Simulation summary

GGA-PBE run on CsKS (P6_3mc) finished: enthalpy of formation = -1.0 eV per atom
r²SCAN+rVV10 run on CdMn3S4 (Pmn21) finished: enthalpy of formation = -1.0 eV per atom
r²SCAN run on Re3MnC (P3m1) finished: V/N = 13 Å³/atom
r²SCAN+rVV10 run on CsCuZrSe3 (Cmcm) finished: V/N = 26 Å³/atom; vs experiment: volume = 26.32 Å³/atom (153 K, diffraction)
GGA-PBE run on BaCO3 (R3m) finished: enthalpy of formation = -2.3 eV per atom; vs experiment: BaCO3 (witherite, Pnma): formation enthalpy = -1219 kJ/mol, or -2.527 eV/atom (298 K)
GGA-PBE run on PbCrO4 (I41/amd) finished: calculated E_g = 2.1 eV; vs experiment: PbCrO4 (monazite, monoclinic P21/n, P21/c): band gap = 2.3 eV (optical absorption)
r²SCAN run on ScPdAs (F-43m) finished: density = 6.64 g/cm³, cohesive energy = 4.81 eV per atom
r²SCAN+U run on RbLiFe2O4 (Pma2) finished: largest site-resolved magnetic moment = 3.68 μ_B, magnetisation μ_0M = 0.00 T, energy by which FM order is favored over the best competing order = -305 meV per magnetic atom